Calculated properties

With BEEF-vdW, we obtain for tetragonal AuInSn4 (space group No. 119) an E_form of 0.04 eV atom⁻¹. With r²SCAN, we obtain for orthorhombic Au3TeF8 (space group No. 21) (remark: doubtful: it includes the strain energy of another functional's geometry) an E_form of -1.13 eV atom⁻¹. With TPSS, we obtain for trigonal SrRhO6I (space group No. 149) (remark: doubtful: it includes the strain energy of another functional's geometry) an E_form of -1.18 eV atom⁻¹. Calculations on hexagonal VInO3 (space group No. 194) with r²SCAN+rVV10 (remark: doubtful: it includes the strain energy of another functional's geometry) yield an E_form of -2.02 eV atom⁻¹. Calculations on Ti2Mo2AgCu5 (space group P4mm) with r²SCAN yield an E_form of 0.08 eV atom⁻¹. With HSE06, we obtain for tetragonal RuNiCu3Al5 (space group No. 99) an E_form of -0.50 eV atom⁻¹. With r²SCAN+rVV10, we obtain for monoclinic Ni3CuSn3 (space group No. 8) an E_form of -0.07 eV atom⁻¹. With OFR2, we obtain for Ba2Cu2PSbF2 (space group P4mm) (remark: doubtful: it includes the strain energy of another functional's geometry) an E_form of -1.78 eV atom⁻¹. Calculations on TiNbSb (space group Pnma) with PET-OMat-S (machine-learned potential) yield an E_form of -0.32 eV atom⁻¹. With LDA, we obtain for Ti6CuTeSe (space group P-6) (remark: doubtful: it includes the strain energy of another functional's geometry) an E_form of -0.51 eV atom⁻¹. Calculations on rhombohedral Bi10Te3 (space group No. 166) with PET-MAD-S 1.6 (machine-learned potential) (remark: doubtful: it includes the strain energy of another functional's geometry) yield an E_form of -0.11 eV atom⁻¹. Calculations on MgIn2Se4 (space group P-42m) with r²SCAN yield an E_form of -0.92 eV atom⁻¹. Calculations on tetragonal BaLaAlO4 (space group No. 107) with HSE06 yield an E_form of -3.21 eV atom⁻¹. Calculations on argutite (GeO2) with PBEsol (remark: doubtful: two programs disagree under PBEsol) yield an E_form of -1.75 eV atom⁻¹. Experiment gives it a formation enthalpy of -580.1 kJ/mol (298.15 K). Calculations on Sr2ZrNbO6 (space group C2/m) with HSE06 (remark: doubtful: a missing or small moment may come from starting with too little spin, or none) yield an E_form of -3.11 eV atom⁻¹. With PBEsol, we obtain for orthorhombic KGaOS (space group No. 25) an E_form of -1.25 eV atom⁻¹. With PET-MAD-S 1.6 (machine-learned potential), we obtain for iodide of Millon's base (Hg2NI) an E_form of 0.16 eV atom⁻¹. Calculations on trigonal Sc4TiMnCo6 (space group No. 164) with r²SCAN (remark: doubtful) yield an E_form of -0.26 eV atom⁻¹. Calculations on monoclinic ordered La2Rh2In0.5Ga0.5 (space group No. 12) with PBEsol yield an E_form of -0.73 eV atom⁻¹. With r²SCAN+rVV10, we obtain for monoclinic ordered FeI2.5Br0.5 (space group No. 8) an E_form of -0.63 eV atom⁻¹. With HSE06, we obtain for tetragonal BiPb2TaO6 (space group No. 87) (remark: doubtful: it includes the strain energy of another functional's geometry) an E_form of -1.70 eV atom⁻¹. Calculations on orthorhombic ordered YAs0.25Sb0.75 (space group No. 65) with HSE06 (remark: doubtful: it includes the strain energy of another functional's geometry) yield an E_form of -1.48 eV atom⁻¹. With r²SCAN, we obtain for tetragonal Ta8BP3 (space group No. 89) an E_form of -0.65 eV atom⁻¹. With HSE06, we obtain for triclinic BaAg2HfTeS2Se (space group No. 1) (remark: doubtful: it includes the strain energy of another functional's geometry) an E_form of -1.12 eV atom⁻¹. With OFR2, we obtain for Y2AgZn4Ga3 (space group P-4m2) (remark: doubtful: it includes the strain energy of another functional's geometry) an E_form of -0.43 eV atom⁻¹. Calculations on RbKNaP (space group P63mc) with vdW-DF2 (remark: doubtful: it includes the strain energy of another functional's geometry) yield an E_form of -0.40 eV atom⁻¹. With PBEsol, we obtain for Ta2Au2C (space group R-3m) an E_form of -0.40 eV atom⁻¹. With PBEsol, we obtain for monoclinic Pb2MgSnSe2S2 (space group No. 6) an E_form of -0.68 eV atom⁻¹. With LDA, we obtain for triclinic C20H10F8O4 (space group No. 2) (remark: doubtful: it includes the strain energy of another functional's geometry) an E_form of -0.59 eV atom⁻¹. Calculations on monoclinic WMoRuCo5 (space group No. 5) with PET-OMat-S (machine-learned potential) yield an E_form of -0.06 eV atom⁻¹. With WC, we obtain for trigonal MgGeZnSe3 (space group No. 156) an E_form of -0.62 eV atom⁻¹. With HSE06, we obtain for cubic Y3SnN (space group No. 221) (remark: doubtful) an E_form of -1.19 eV atom⁻¹.